First-principles data

Q: What does PBE+D3(BJ) give for trigonal S2 Ti1 (No. 164) (+0.5% (0001) biaxial strain) (remark: doubtful)?
A: The density of states within about 0.2 eV of the Fermi level is 0.170 states/eV per atom.

Q: What does r2SCAN give for monoclinic ordered PtGe₀.₅Si₀.₅ (No. 11)?
A: The density of states within about 0.2 eV of the Fermi level is 0.231 states/eV per atom.

Task: estimate the PBE result for rock-salt HfN (No. 225).
Answer: density of states within about 0.2 eV of the Fermi level 0.312 states/eV per atom and mean Fermi velocity 10.65 10⁵ m/s

Task: estimate the r²SCAN+rVV10 result for PdFe (R-3m).
Answer: density of states within about 0.2 eV of the Fermi level 0.849 states/eV per atom, mean Fermi velocity 3.954 10⁵ m/s, spin polarisation near the Fermi level -68.65 % and largest spin moment on one atom 3.157 μB
As measured, PdFe (CuAuI type, P4/mmm) has an ordered moment of 2.85 μB (for Fe).

Q: What does PW91 give for rhombohedral Cd1 Se1 Sn1 Te1 (No. 160)?
A: The density of states within about 0.2 eV of the Fermi level is 0.135 states/eV per atom.

Q: What does PBEsol give for tetragonal Cd1 S2 Sn1 (No. 123) (+3% strain along the [100] axis, no transverse cell relaxation)?
A: The density of states within about 0.2 eV of the Fermi level is 0.185 states/eV per atom, the mean Fermi velocity is 6.654 10⁵ m/s, the energy relative to the unstrained cell is 5.651 meV/atom and the uniaxial stress, positive in tension is 2.976 GPa.

Q: What does vdW-DF-C09 give for 1T-NbTe₂ (No. 164) (+3% (0001) biaxial strain)?
A: The density of states within about 0.2 eV of the Fermi level is 0.731 states/eV per atom, the mean Fermi velocity is 3.909 10⁵ m/s and the mean in-plane stress, positive in tension is 3.119 GPa.

Task: estimate the LDA result for trigonal S1 Se1 W1 (No. 156).
Answer: density of states within about 0.2 eV of the Fermi level 0.374 states/eV per atom, mean Fermi velocity 3.736 10⁵ m/s, shear modulus (Hill average) 36.23 GPa, Young's modulus (Hill average) 90.48 GPa, elastic constant C11 203.2 GPa and elastic constant C12 12.09 GPa

Task: estimate the PBEsol result for orthorhombic ordered Ta₀.₅Nb₀.₅P (No. 44).
Answer: density of states within about 0.2 eV of the Fermi level 0.181 states/eV per atom and mean Fermi velocity 3.640 10⁵ m/s

Q: What does r2SCAN give for tetragonal Ni1 Pt1 (No. 123) (fixed NiFe cell)?
A: The density of states within about 0.2 eV of the Fermi level is 0.944 states/eV per atom, the mean Fermi velocity is 4.479 10⁵ m/s, the spin polarisation near the Fermi level is -49.84 % and the largest spin moment on one atom is 0.683 μB.
Experimentally, unstrained Ni0.5Pt0.5 (alloy, Fm-3m) has an ordered moment of 0.28 μB (for Ni, magnetic diffuse neutron scattering).

Task: estimate the PBEsol result for HfWN2 (P-6m2).
Answer: density of states within about 0.2 eV of the Fermi level 0.324 states/eV per atom and mean Fermi velocity 2.842 10⁵ m/s

Q: What does PBE+D3(BJ) give for CuMgSe2 (R3m)?
A: The density of states within about 0.2 eV of the Fermi level is 0.592 states/eV per atom and the mean Fermi velocity is 3.558 10⁵ m/s.

Q: What does LDA give for rock-salt TiN (Fm-3m)?
A: The density of states within about 0.2 eV of the Fermi level is 0.387 states/eV per atom and the mean Fermi velocity is 7.546 10⁵ m/s.

Q: What does r2SCAN give for AlB2-type CrB₂?
A: The density of states within about 0.2 eV of the Fermi level is 0.366 states/eV per atom, the mean Fermi velocity is 3.444 10⁵ m/s, the spin polarisation near the Fermi level is 66.70 % and the largest spin moment on one atom is 2.175 μB.
In experiments on it, the ordered moment is 0.5 μB (hexagonal C32 (AlB2-type), single crystal, for Cr, neutron scattering).

Task: estimate the PBE result for tetragonal Co3 Cu4 Ni1 (No. 123) (remark: doubtful).
Answer: density of states within about 0.2 eV of the Fermi level 1.097 states/eV per atom

Task: estimate the AM05 result for IrRhAl (Pmmm) (remark: doubtful).
Answer: density of states within about 0.2 eV of the Fermi level 1.034 states/eV per atom

Task: estimate the LDA result for tetragonal As2 Cu2 Sr1 (No. 139).
Answer: density of states within about 0.2 eV of the Fermi level 0.391 states/eV per atom

Q: What does WC give for KLaNb2O6 (P4/mmm)?
A: The density of states within about 0.2 eV of the Fermi level is 0.290 states/eV per atom.

Task: estimate the r2SCAN result for trigonal Se3 Sn2 Zn1 (No. 164) (remark: doubtful).
Answer: density of states within about 0.2 eV of the Fermi level 0.046 states/eV per atom

Q: What does LAK give for tetragonal Ca2 Nb1 O6 Ti1 (No. 123) (fixed Sr₂TiNbO₆ cell)?
A: The density of states within about 0.2 eV of the Fermi level is 0.225 states/eV per atom.

Q: What does rVV10 give for monoclinic Rh1 Ru2 (No. 15) (under uniaxial strain of -1.2% in the [001] direction)?
A: The density of states within about 0.2 eV of the Fermi level is 0.894 states/eV per atom.

Task: estimate the r2SCAN result for tetragonal Al2 Cu1 Rh1 (No. 123).
Answer: density of states within about 0.2 eV of the Fermi level 0.279 states/eV per atom and mean Fermi velocity 7.402 10⁵ m/s

Q: What does WC give for face-centered cubic Cu (-3% (110) biaxial strain)?
A: The density of states within about 0.2 eV of the Fermi level is 0.299 states/eV per atom and the mean Fermi velocity is 10.95 10⁵ m/s.

Q: What does LAK give for tetragonal C2 N1 Nb1 Ti2 (No. 107)?
A: The density of states within about 0.2 eV of the Fermi level is 0.325 states/eV per atom.